Simulation summary

crystal; symmetry; case; functional; result; experiment
MgLaAlO₄; #107; -; mBJ; conduction-band effective mass 0.65 m0; -
W₂Mo₂S₃Se₅; #156; -; PBE+D3(BJ); conduction-band effective mass 0.59 m0; -
Co₄AgCu₃; #139; -; DFT-PBE; magnetic moment per atom 0.89 Bohr magnetons per atom; -
CuBiSbCl; #156; under an applied pressure of 0.5 GPa; DFT (LDA); mean atomic volume 28.0 Å3/atom; -
ScInO3; R3c; +2.4% biaxial strain in the (0001) plane, other dimensions held; PET-MAD-S 1.6 (machine-learned potential); "energy difference ΔE with respect to the unstrained lattice 19.00 meV per atom; average in-plane normal stress (+ tensile, − compressive) 9.916 GPa"; -
titanium; #229; -; DFT (LDA); mean atomic volume 15.8 Å3/atom; volume = 17.68 Å³/atom (298 K, diffraction)
BaCoOSe; #63; +2.4% (001) biaxial strain; PET-OMat-S (machine-learned potential); mean atomic volume 22.6 Å3/atom; -
ZrGeSi₂O₈; #5; -; rigid-ion Morse (force field); incompressibility 3 GPa; -